How well do first-principles methods describe D022 Pd3In?

Lattice constant c: calculated: PBEsol 7.5 Å; r2SCAN 7.522 Å | lab: 7.476 Å
Lattice constant a: calculated: PBEsol 4.085 Å; r2SCAN 4.124 Å | lab: 4.1 Å